ScAuSi (P-6m2): calculated and measured properties

Lattice constant a. Calculations give 4.255 Å with DFT (PBE) and 4.223 Å with DFT (r2SCAN). In the lab it is 4.212 Å (diffraction).

Volume. Calculations give 17.72 Å³/atom with PET-MAD-S 1.6 (machine-learned potential), 17.67 Å³/atom with DFT (r2SCAN), 17.22 Å³/atom with PET-OMAD-S (machine-learned potential), 17.49 Å³/atom with r2SCAN+rVV10, 17.17 Å³/atom with AM05, 17.25 Å³/atom with DFT (PBEsol), 16.93 Å³/atom with DFT-LDA, 17.91 Å³/atom with DFT (PBE) and 17.92 Å³/atom with PET-OMat-S (machine-learned potential). Experiment gives 17.42 Å³/atom (diffraction).

Lattice constant c. Calculations give 6.88 Å with DFT (r2SCAN) and 6.855 Å with DFT (PBE). In the lab it is 6.803 Å (single crystal, single-crystal X-ray diffraction).